rev-vdW-DF2 run on monoclinic PdSb2S6 (space group C2/m, No. 12) finished: volume = 22 Å³ per atom
GGA-PBEsol run on PtNi3GeSi3 (space group Pm), at 2 GPa finished: volume = 13 Å³ per atom
DFT-LDA run on orthorhombic AlB6N6As (space group Fmm2, No. 42) finished: density of states within about 0.4 eV of the Fermi level = 0.072 states/eV per atom
WC run on cubic Au (gold) (space group Im-3m, No. 229) finished: density of states within about 0.2 eV of the Fermi level = 0.286 states/eV per atom, mean Fermi velocity = 13.95 10⁵ m/s
r²SCAN+rVV10 run on monoclinic As3SbSe3Te3 (space group Pm, No. 6) finished: lowest optical phonon at the zone centre (negative if imaginary) = -38.65 cm⁻¹
GGA-PBE run on rhombohedral ZnY2O4 (space group R3m, No. 160), -1.5% biaxial strain in the (11-20) plane finished: strain normal to the (11-20) plane = 1.512 %
PBE+D3(BJ) run on tetragonal PbF4 (lead tetrafluoride) (space group I4/mmm, No. 139) finished: density = 6.118 g/cm³, mean distance to the nearest neighbour = 2.068 Å, lattice constant a = 4.351 Å, mean distance from the Pb site to its 6 nearest neighbours = 2.116 Å; vs observed: density = 6.7 g/cm³, a = 4.247, c = 8.028 Å
GGA-PBE run on tetragonal TaWGeSi3 (space group P4mm, No. 99), +4.5% shear strain between [100] and [001] (remark: doubtful: it includes the strain energy of another functional's geometry) finished: energy relative to the unstrained cell = 18.46 meV/atom
GGA-PBEsol run on monoclinic CSi3 (space group Pm, No. 6) finished: formation energy = 0.3 eV per atom
DFT-LDA run on rhombohedral ZnMgO2 (space group R-3m, No. 166) (remark: doubtful: it includes the strain energy of another functional's geometry) finished: formation energy = -2.2 eV per atom
PET-MAD-S 1.6 (machine-learned potential) run on LaYAl2O6 (space group R32), -1% biaxial strain in the (0001) plane finished: volume = 10 Å³ per atom
GGA-PBE run on monoclinic ZnPdP4 (space group Pc, No. 7), -1% uniaxial strain along [001] finished: electron effective mass = 0.29 electron masses
revTPSS run on MoP (space group P-6m2) (remark: doubtful: it includes the strain energy of another functional's geometry) finished: formation energy = -0.7 eV per atom
HSEsol run on hexagonal Mn2Ba2Sb2O (space group P6_3/mmc, No. 194), on the lattice of Ba2Mn2Bi2O finished: largest spin moment on one atom = 3.868 μB
GGA-PBEsol run on tetragonal Eu2SeTe (space group P4/mmm, No. 123) finished: magnetic moment = 3.5 μB per atom
GGA-PBE run on tetragonal Sn3C2Ge (space group I-4m2, No. 119) finished: formation energy = 0.7 eV per atom
GGA-PBE run on monoclinic Ga3Sb3N4As2 (space group Cm, No. 8), on the lattice of Ga3Al3N4As2 finished: density of states within about 0.4 eV of the Fermi level = 0.144 states/eV per atom
SevenNet-0 (machine-learned potential) run on FeNiHf2O6 (space group R3), +4.5% biaxial strain in the (0001) plane, other dimensions held finished: energy relative to the unstrained cell = 50.19 meV/atom, mean in-plane stress, positive in tension = 14.26 GPa
PBE+D3(BJ) run on trigonal Mg2HgSeTe2 (space group P3m1, No. 156), +1.2% biaxial strain in the (0001) plane finished: volume = 32 Å³ per atom
GGA-PBE run on orthorhombic WTi (space group Cmmm, No. 65), +1.6% biaxial strain in the (010) plane finished: lowest optical phonon at the zone centre (negative if imaginary) = 140.9 cm⁻¹
GGA-PBEsol run on rutile-type ZrO2 (space group P42/mnm), +1% biaxial strain in the (001) plane, other dimensions held finished: energy relative to the unstrained cell = 3.004 meV/atom, mean in-plane stress, positive in tension = 4.154 GPa
HSE06@PBE run on ZnTeO4, sheet finished: ionization energy = 9.6 eV
PET-OMat-S (machine-learned potential) run on Mo3Ru6Co (space group P3m1) (remark: without LO-TO splitting) finished: highest zone-center phonon = 246 cm⁻¹
GGA-PBE run on Mg7Ti (space group Fm-3m) finished: magnetic moment = 0.2 μB per atom
GGA-PBEsol run on Ge2Sb2Te5 (space group Cm) finished: shortest distance from Te to its first shell of neighbours = 2.741 Å, longest distance from Te to its first shell of neighbours = 3.212 Å
HSE06@PBE run on monoclinic SbAlP2 (space group Cm, No. 8) finished: computed band gap = 0.8 eV
GGA-PBEsol run on hP12-tungsten diboride (space group P6_3/mmc, No. 194) finished: volume = 9 Å³ per atom; vs observed: volume = 8.91 Å³/atom (diffraction)
SevenNet-l3i5 (machine-learned potential) run on cubic AlMoWTa (space group F-43m, No. 216) finished: shear modulus (Hill average) = 44.24 GPa, Young's modulus (Hill average) = 125.0 GPa, elastic constant C11 = 261.2 GPa, elastic constant C12 = 225.4 GPa, elastic constant C44 = 79.70 GPa, Poisson's ratio (Hill average) = 0.412
GGA-PBE run on Ta5CrC6 (space group Cmmm) finished: density = 13.01 g/cm³, mean distance to the nearest neighbour = 2.184 Å, lattice constant a = 4.444 Å, lattice constant b = 13.29 Å, lattice constant c = 4.448 Å, mean distance from the Cr site to its 6 nearest neighbours = 2.211 Å
DFT-LDA run on cubic MgO (magnesium oxide) (space group Fm-3m, No. 225), -1.5% biaxial strain in the (111) plane finished: computed smallest direct gap = 5.213 eV; vs observed: unstrained MgO (NaCl type, Fm-3m): band gap = 8.0 eV
GGA-PBEsol run on monoclinic AlV4SiC2 (space group Pm, No. 6), at 20 GPa finished: lattice constant a = 4.356 Å, lattice constant b = 2.773 Å, lattice constant c = 7.000 Å, density = 5.591 g/cm³, mean distance to the nearest neighbour = 2.021 Å, mean distance from the V site to its first shell of neighbours = 2.016 Å
PET-OMat-S (machine-learned potential) run on zinc-blende aluminum arsenide finished: shear modulus (Hill average) = 39.91 GPa, Young's modulus (Hill average) = 99.87 GPa, elastic constant C11 = 103.6 GPa, elastic constant C12 = 48.52 GPa, elastic constant C44 = 51.21 GPa; vs observed: shear modulus = 42.4 GPa, Young's modulus = 116 GPa, C11 = 119.3 GPa (zinc blende, 300 K), C12 = 57.2 GPa (zinc blende, 300 K), C44 = 59.5 GPa (zinc blende, 300 K)